Simulation summary

Within PBEsol, HfPtAl2 (Pmc21) is found to have a ΔEf of -0.54 eV atom⁻¹. Within LDA, Li2AsTaO6 (R3) (remark: doubtful) is found to have a direction-averaged hole mass mh (harmonic mean) of 4.149 m_e. Within HSE06@PBE, GaAl2AsSb2 (Pm) (sheared by +1.5% between the [010] and [100] axes) is found to have a theoretical direct band gap of 1.035 eV. Within LAK, yttrium scandium aluminum nitride (YScAl2N4) (Pmm2) (-1.5% equibiaxial strain in (100)) is found to have an electron effective mass of 0.39 m_e. potassium lead nickel arsenide (K2PbNiAs2) (Cmce) was studied in PBE, where its cell volume per atom equals 28.5 Å³ per atom. Within PBE+D3(BJ), Ag4AsF (R-3m) (under 2.5 GPa) is found to have a near-Fermi-level density of states (DOS, window half-width ≈ 0.2 eV) of 0.177 states/eV per atom. Within PBEsol, Cd2Zn3S3Se2 (R3m) is found to have a theoretical direct band gap of 1.171 eV. Within SevenNet-0 (machine-learned potential), CuSbS2 (R3m) (under 2 GPa) is found to have a cell volume per atom of 22.1 Å³ per atom. In the lab, CuSbS2 (Pnma) at ambient pressure shows a volume of 20.69 Å³/atom (diffraction).